We ran HSE12 on Cu3 Si1 (space group I4/mmm, #139) and found that its calculated band gap is 0.00 eV.
When kesterite Cu$_2$ZnGeTe$_4$ (+1% biaxial strain in the (110) plane) is calculated with HSE06, the calculated band gap is 0.64 eV.
When Al1 As1 Ga1 P1 (space group R3m, #160) (-2% uniaxial strain along [0001]) is calculated with HSE06, the calculated band gap is 1.95 eV.
When Cs2 K1 Na1 Se2 (space group P4mm, #99) is calculated with r2SCAN0, the calculated band gap is 3.13 eV.
We ran PBEsol on Hf1 N4 Nb2 Ta1 (space group P4mm, #99) and found that its calculated band gap is 0.00 eV.
We ran DD-PBE0 on 6H-SiC (space group P6$_3$mc, #186) (+2.4% biaxial strain in the (0001) plane) and found that its calculated band gap is 2.78 eV. In experiments on unstrained SiC (6H, P63mc), the band gap is 3.05 eV (approximate).
When tetragonal perovskite BaPbO$_3$ (+2% biaxial strain in the (100) plane, other dimensions held) is calculated with HSE06, the calculated band gap is 0.31 eV.
When BBr3 (space group P63/m) (at 4 GPa) is calculated with GLLB-SC, the calculated band gap is 5.48 eV.
We ran TASK on C1 O2 (space group Pnma, #62) and found that its calculated band gap is 9.30 eV.
When S2 Se4 Sn1 Zr2 (space group P3m1, #156) (+2.4% uniaxial strain along [11-20], other dimensions held) is calculated with HSE06+D3(BJ), the calculated band gap is 0.88 eV.
We ran HSE06 on zinc-blende ZnSe (space group F-43m) and found that its calculated band gap is 2.44 eV. In experiments on ZnSe (F-43m), the band gap is 2.67 eV (zincblende).
When Pb1 S2 Zn1 (space group Pmn2$_1$, #31) is calculated with TPSSh, the calculated band gap is 2.17 eV.
We ran MS-PBEl on As1 Li1 O4 Zn1 (space group I$\bar{4}$, #82) and found that its calculated band gap is 3.45 eV.
When Ga2 La1 Ni2 Sc1 (space group P$\bar{3}$m1, #164) is calculated with HISS+SOC, the calculated band gap is 0.00 eV.
When LiLuC2O6 (space group R-3) is calculated with HSE06, the calculated band gap is 6.57 eV.
When Ag1 Ge1 S2 Se1 (space group C2/m, #12) (-1.5% biaxial strain in the (001) plane) is calculated with LDA, the calculated band gap is 0.00 eV.
We ran SCAN0 on Mo2 S7 Se1 W2 (space group P3m1, #156) and found that its calculated band gap is 2.01 eV.
When ScSb3Se3Te3 (space group Pm) is calculated with rVV10, the calculated band gap is 0.36 eV.
We ran HSE06 on Mo2Rh3Ag3 (space group Amm2) and found that its calculated band gap is 0.00 eV.
When PdNO2F6 (space group Cmmm) (at 1.5 GPa) is calculated with r2SCAN+D3(BJ), the calculated band gap is 0.00 eV.
When Au1 Ta1 (space group P4/nmm, #129) (+2.4% uniaxial strain along [100], other dimensions held) is calculated with HSE06, the calculated band gap is 0.00 eV.
We ran HSE06 on Cd1 Mg2 O6 Te1 (space group R3, #146) and found that its calculated band gap is 3.74 eV.
When Fe1 Nb1 O4 (space group Pnc2, #30) is calculated with Hartree-Fock (remark: not the ground state), the calculated band gap is 13.40 eV. Measurements on Fe1 Nb1 O4 (alloy, Pbcn) find a band gap of 2.08 eV (photoelectrochemical spectral response).
We ran HSE06 on In1 O2 P1 S2 (space group P1, #1) and found that its calculated band gap is 3.61 eV.